First-principles data

Calculations on Bi3SbO2S4 (Cm) with DFT-r2SCAN yield a lattice constant a of 11.15 Å, a b lattice parameter of 4.106 Å, a c lattice constant of 10.58 Å, a ρ_calc of 6.361 g cm⁻³, a mean NN distance of 2.387 Å and an angle β between the conventional lattice vectors a and c of 101.4 degrees. Calculations on Heusler Co2MnGa (Fm-3m) with DFT-PBEsol yield a lattice constant a of 5.636 Å, a ρ_calc of 8.997 g cm⁻³, a mean NN distance of 2.441 Å, a shortest Mn–neighbor distance in the first coordination shell of 2.441 Å and a maximum first-shell bond length around manganese of 2.441 Å. In the lab, it shows a = 5.77 Å (L21, 298 K). With DFT-PBEsol, we obtain for VPt3Zn2 (P4/mmm) a lattice constant a of 2.765 Å, a c lattice constant of 10.95 Å, a ρ_calc of 15.22 g cm⁻³ and a mean NN distance of 2.656 Å. With DFT-PBEsol, we obtain for plutonium monoantimonide (PuSb) (Pm3̄m, no. 221) a lattice constant a of 3.701 Å, a ρ_calc of 11.98 g cm⁻³, a mean NN distance of 3.206 Å and a minimum nearest-neighbour distance for Pu of 3.206 Å. In the lab, PuSb (fcc, Fm-3m) shows a density of 9.86 g/cm³. Calculations on stannous bromide (SnBr₂) (Pnma, no. 62) with r2SCAN+rVV10 yield a lattice constant a of 8.567 Å, a b lattice parameter of 4.188 Å, a c lattice constant of 10.45 Å, a ρ_calc of 4.936 g cm⁻³ and a mean NN distance of 2.813 Å. In the lab, it shows a = 8.394, b = 4.237, c = 10.525 Å (X-ray powder diffraction, on the paper's own axes) and a density of 4.92 g/cm³. Calculations on Ta₂Co₃NiSi₆ (R3m, no. 160) (9 GPa) with DFT-r2SCAN yield a lattice constant a of 3.771 Å, a c lattice constant of 38.63 Å, a ρ_calc of 8.019 g cm⁻³, a mean NN distance of 2.281 Å, a shortest Ni–neighbor distance in the first coordination shell of 2.306 Å and a maximum first-shell bond length around nickel of 2.316 Å. Calculations on B₂PAs (P3m1, no. 156) with DFT-PBEsol yield a lattice constant a of 3.272 Å, a c lattice constant of 5.425 Å, a ρ_calc of 4.210 g cm⁻³, a mean NN distance of 1.987 Å, a shortest B–neighbor distance in the first coordination shell of 1.965 Å and a maximum first-shell bond length around boron of 2.089 Å. With DFT-HSE06, we obtain for Na₂ScSbSe₂S₂ (P2/m, no. 10) a lattice constant a of 6.881 Å, a b lattice parameter of 3.934 Å, a c lattice constant of 7.172 Å, a ρ_calc of 3.930 g cm⁻³, a mean NN distance of 2.738 Å and an angle β between the conventional lattice vectors a and c of 108.9 degrees. Calculations on CrMoCN (P3m1, no. 156) with DFT-PBEsol yield a lattice constant a of 2.782 Å, a c lattice constant of 5.399 Å, a ρ_calc of 7.983 g cm⁻³, a mean NN distance of 2.066 Å, a shortest N–neighbor distance in the first coordination shell of 2.046 Å and a maximum first-shell bond length around nitrogen of 2.155 Å. Calculations on ZrTiTe₄ (Cmc2₁, no. 36) (1.5 GPa) with r2SCAN+rVV10 yield a lattice constant a of 3.747 Å, a b lattice parameter of 14.84 Å, a c lattice constant of 12.15 Å, a ρ_calc of 6.385 g cm⁻³, a mean NN distance of 2.719 Å and an average Ti-site bond length (4 nearest neighbors) of 2.693 Å. With HSE06+D3, we obtain for HfPt₂S₂Se₄ (P3m1, no. 156) (1 GPa) a lattice constant a of 3.655 Å, a c lattice constant of 16.37 Å, a ρ_calc of 8.318 g cm⁻³, a mean NN distance of 2.493 Å, a shortest S–neighbor distance in the first coordination shell of 2.411 Å and a maximum first-shell bond length around sulfur of 2.523 Å. Calculations on In₃AlN₃As (Pm, no. 6) ((100) plane strained biaxially by +1.2%) with DFT-r2SCAN yield a lattice constant a of 5.829 Å, a b lattice parameter of 3.713 Å, a c lattice constant of 6.355 Å, a ρ_calc of 5.898 g cm⁻³, a mean NN distance of 2.103 Å and a shortest As–neighbor distance in the first coordination shell of 2.396 Å. With DFT-PBEsol, we obtain for antiperovskite Ca₃SnO a lattice constant a of 4.780 Å, a ρ_calc of 3.877 g cm⁻³ and a mean NN distance of 2.588 Å. Experimentally, it has a = 4.834 Å (diffraction). Calculations on RbSbTe₂ (R3m, no. 160) with DFT-PBEsol yield a lattice constant a of 4.446 Å, a c lattice constant of 25.55 Å, a ρ_calc of 5.265 g cm⁻³ and a mean NN distance of 3.211 Å. Calculations on AuSbTe₂ (Amm2, no. 38) with DFT-r2SCAN yield a lattice constant a of 4.198 Å, a b lattice parameter of 5.920 Å, a c lattice constant of 8.711 Å, a ρ_calc of 8.806 g cm⁻³ and a mean NN distance of 2.849 Å. Calculations on Sc₃VRu₄ (R3̄m, no. 166) ((0001) plane strained biaxially by +0.75%) with DFT-r2SCAN yield a lattice constant a of 4.478 Å, a c lattice constant of 21.62 Å, a ρ_calc of 7.830 g cm⁻³, a mean NN distance of 2.611 Å, a shortest Ru–neighbor distance in the first coordination shell of 2.574 Å and a maximum first-shell bond length around ruthenium of 3.306 Å. Calculations on MnCoBi₃ (Cmmm, no. 65) with DFT-PBEsol yield a lattice constant a of 8.799 Å, a b lattice parameter of 13.32 Å, a c lattice constant of 3.897 Å, a ρ_calc of 10.77 g cm⁻³, a mean NN distance of 2.661 Å and a shortest Co–neighbor distance in the first coordination shell of 2.573 Å. With r2SCAN+rVV10, we obtain for Mo₄SnS₆Se₄ (P3m1, no. 156) (0.5 GPa) a lattice constant a of 3.383 Å, a c lattice constant of 29.81 Å, a ρ_calc of 5.680 g cm⁻³, a mean NN distance of 2.479 Å and an average Mo-site bond length (6 nearest neighbors) of 2.483 Å. Calculations on Nb₂MnFeIr₂Al₂ (P4̄m2, no. 115) ((001) plane strained biaxially by +1.5%) with DFT-PBEsol yield a lattice constant a of 4.344 Å, a c lattice constant of 5.976 Å, a ρ_calc of 10.82 g cm⁻³, a mean NN distance of 2.634 Å, a shortest Fe–neighbor distance in the first coordination shell of 2.631 Å and a maximum first-shell bond length around iron of 2.634 Å. With DFT-PBEsol, we obtain for Cs₂SrZn₂S₄ (C2/m, no. 12) a lattice constant a of 15.74 Å, a b lattice parameter of 4.069 Å, a c lattice constant of 8.093 Å, a ρ_calc of 4.175 g cm⁻³, a mean NN distance of 2.631 Å and an angle β between the conventional lattice vectors a and c of 110.0 degrees. With DFT-r2SCAN, we obtain for tin ditelluride (SnTe₂) (Pa3̄, no. 205) ((111) plane strained biaxially by +1.5%) a lattice constant a of 7.618 Å, a ρ_calc of 5.624 g cm⁻³, a mean NN distance of 2.919 Å, a shortest Sn–neighbor distance in the first coordination shell of 3.200 Å, a maximum first-shell bond length around tin of 3.239 Å and a strain perpendicular to the (111) plane of -2.396 %. With DFT-r2SCAN, we obtain for L12 titanium trialuminide a lattice constant a of 3.956 Å, a ρ_calc of 3.455 g cm⁻³ and a mean NN distance of 2.797 Å. Experimentally, it has a = 3.967 Å (metastable L1_2, AuCu3 type, made by mechanical alloying). Experimentally, TiAl3 (I4/mmm) has a density of 3.36 g/cm³. With DFT-r2SCAN, we obtain for Fe₂CoPt₃ (Cmmm, no. 65) a lattice constant a of 3.830 Å, a b lattice parameter of 11.55 Å, a c lattice constant of 7.458 Å, a ρ_calc of 15.22 g cm⁻³, a mean NN distance of 2.663 Å and a shortest Pt–neighbor distance in the first coordination shell of 2.653 Å. With DFT-r2SCAN, we obtain for Zr₆CuSn (Pm3̄, no. 200) a lattice constant a of 5.537 Å, a ρ_calc of 7.136 g cm⁻³, a mean NN distance of 2.800 Å, a shortest Sn–neighbor distance in the first coordination shell of 3.111 Å and a maximum first-shell bond length around tin of 3.111 Å.